First-principles data

Formula, Symmetry, Functional, Result, experimental value
CaIn2S4, Cmcm, r²SCAN, average volume per atom 21.7 A^3/atom, CaIn2S4 (Fd-3m): volume 22.33 Å³/atom (diffraction)
CsLi6NbO6, R-3m, r²SCAN, electron occupation of the 5p subshell per cesium atom 5.9; occupied Cs 5p band centre relative to the VBM -7.22 eV; electron occupation of the 4d subshell per niobium atom 2.6; occupied Nb 4d band centre relative to the VBM -3.13 eV; electron occupation of the 2p subshell per oxygen atom 5.2; occupied O 2p band centre relative to the VBM -1.59 eV, -